| compound | symmetry | case | functional | remark | computed electronic band gap [eV] | lab value |
|---|---|---|---|---|---|---|
| Al8Te3Se | Amm2 | - | HSE06 hybrid DFT | - | 0.00 | - |
| GaBiC | R-3m | in the unit cell of GaBiO | DFT-LDA | - | 0.00 | - |
| ZrHfGa4 | P6/mmm | - | HSE12 | - | 0.00 | - |
| PbSnMgTe3 | Imm2 | +1% biaxial strain in the (100) plane | GW (G0W0 from HSE06) | - | 0.50 | - |
| ZnGa2SiO6 | P-6m2 | - | r2SCAN+D3(BJ) | - | 0.00 | - |
| In4GaN5 | I-4 | - | HSE12 | - | 1.26 | Ga0.2In0.8N (alloy, P63mc): band gap 0.98 eV (film, 10 K, photoluminescence) |
| Sc4N2Te3 | Pnma | - | r2SCAN meta-GGA | - | 1.28 | - |
| α-PbO | P4/nmm | +4.5% shear strain between [100] and [001] | HSE06 hybrid DFT | - | 1.89 | unstrained PbO (litharge (α, tetragonal), P4/nmm): band gap 1.9 eV |
| Rb2LiAuH6 | I4/mmm | +1% uniaxial strain along [100] | PBEsol+D3 | - | 2.50 | - |
| Cs4RbKAs2 | P-6m2 | in the unit cell of Cs4RbKSb2 | r2SCAN meta-GGA | doubtful: the gap is so narrow that the bands may be crossed or inverted | 0.12 | - |
| C7H5NO5 | P-1 | ε_biax = +1.5% in the (001) plane | HSE06+D3 | - | 3.65 | - |
| Ta5Ni | C2/m | - | WC | - | 0.00 | - |
| Pd5Ag2Se | I4mm | - | DFT (PBEsol) | - | 0.00 | - |
| Sc4Hf2TlIn | P4/mmm | -0.75% biaxial strain in the (001) plane | HSE06 hybrid DFT | - | 0.00 | - |
| InGa4P2N2Sb | Cm | pressurized to 2.5 GPa | r2SCAN meta-GGA | - | 0.00 | - |
| Sr5N2Se2 | C2/m | +3% biaxial strain in the (001) plane | HLE17 | - | 1.54 | - |
| Sc4Ni3In | R-3m | on the lattice of Sc4Pd3In | r2SCAN+rVV10 | - | 0.00 | - |
| Pb6Ge3Si5 | R3m | - | HSE06 hybrid DFT | - | 0.00 | - |
| LuNi3Si2 | P6/mmm | ε_biax = +1.5% in the (0001) plane | DFT (PBEsol) | - | 0.00 | - |
| PbAl2ZrO6 | R32 | - | HSE06 hybrid DFT | - | 3.24 | - |
| CH2N4 | P1 | - | r2SCAN+D3(BJ) | - | 5.42 | - |
| BaSrLaBiO6 | Cm | - | HSE06 hybrid DFT | - | 3.59 | - |
| CoCu7 | P2/m | - | BEEF-vdW | - | 0.00 | - |
| Sr2Y4Au4ZnAgIn6 | Imm2 | - | HSE06 hybrid DFT | - | 0.00 | - |